LAK predicts that AuNi$_{5}$Sn$_{2}$ in I4/mmm has an average volume per atom of 14 Å³/atom.
r2SCAN+rVV10 gives Si3Ge2Sn in I-4m2 (-3.6% uniaxial strain along [001]) an average volume per atom of 23 Å³/atom.
HSE06+D3(BJ) gives SiC in Cmmm (at 6 GPa) an average volume per atom of 14 Å³/atom. In the lab, SiC (51-layer polytype, R3m) at ambient pressure shows a volume of 10.34 Å³/atom (diffraction).
DFT-LDA gives BeSe in P-3m1 an average volume per atom of 17 Å³/atom.
MACE-MPA-0 (machine-learned potential) predicts that ZrF$_{4}$ in Fdd2 (remark: doubtful: it relaxed to a cell whose proportions differ from the given one's by over 8%) has an average volume per atom of 17 Å³/atom. In experiments on ZrF4 (P42/m), the volume is 12.04 Å³/atom (293 K, diffraction).
GGA-PBEsol predicts that SrO in P6$_{3}$/mmc has an average volume per atom of 20 Å³/atom. When SrO (Fm-3m) is measured, the volume is 17.18 Å³/atom (diffraction).
HSE12s gives TiCu$_{3}$ in Pm-3m (remark: doubtful) an average volume per atom of 14 Å³/atom.
HSE gives Mo$_{2}$Si in I4/mcm an average volume per atom of 14 Å³/atom.
r²SCAN predicts that Fe6AlGaGe4 in Immm has an average volume per atom of 15 Å³/atom.
r2SCAN+rVV10 predicts that TiAgIn in P6$_{3}$/mmc has an average volume per atom of 18 Å³/atom.
GGA-PBEsol gives MoTa2W3 in Cmm2 an average volume per atom of 16 Å³/atom.
HSE06+D3 predicts that Mg$_{2}$Al$_{2}$S$_{2}$Se$_{3}$ in P-3m1 (under uniaxial strain of -4.5% in the [1-100] direction) has an average volume per atom of 21 Å³/atom.